Simulation summary

- SiB4As3 (I-42m): r2SCAN atomic volume 13 Å3/atom
- Sr2PbZr3O9 (Pnma): r2SCAN atomic volume 14 Å3/atom
- orthorhombic YGa intermetallic (#63): r2SCAN atomic volume 24 Å3/atom [experimental value: volume = 23.79 Å³/atom (diffraction)]
- orthorhombic dysprosium scandium selenide DyScSe3 (#62): r2SCAN+rVV10 atomic volume 24 Å3/atom